DFT results

With PBE+D3(BJ), we obtain for MoReS2Se2 [P3m1] a formation energy of -0.53 eV per atom.
With PET-OMAD-S (machine-learned potential), we obtain for ZrSi2-type HfGe2 ((001)-plane biaxial strain: -1%) a volume of 17.2 Å³ per atom. Experimentally, unstrained HfGe2 (Cmcm) has a volume of 18.03 Å³/atom (diffraction).